DFT results

Within WC, magnesium zinc oxide (MgZnO₂) [P3m1] (biaxially strained by -2.25% in the (0001) plane, cell otherwise fixed) is found to have a calculated smallest direct gap of 1.767 eV. When MgZnO2 (alloy, P63mc) is measured, the band gap is 4.5 eV (film).
Ga₂Al₂Se₃S [P3m1] was studied in HSE06@PBE, where its calculated smallest direct gap equals 2.384 eV.